Computed values

At the GGA-PBE level, L10 NiFe in P4/mmm shows a magnetic moment per atom of 1.62 μB per atom. Experimentally, Fe0.5Ni0.5 (alloy, Fm-3m) has a saturation moment per atom of 1.69 μB (experimental value quoted from Swartzendruber et al.). According to r²SCAN, Na2Cr2B2O7 in P21/m, no. 11 has a magnetic moment per atom of 0.46 μB per atom. According to r²SCAN, L21 VNi2Sn has a magnetic moment per atom of 0.55 μB per atom. According to PBE+U, LiSr3VO6 in R-3c, no. 167 has a magnetic moment per atom of 0.00 μB per atom.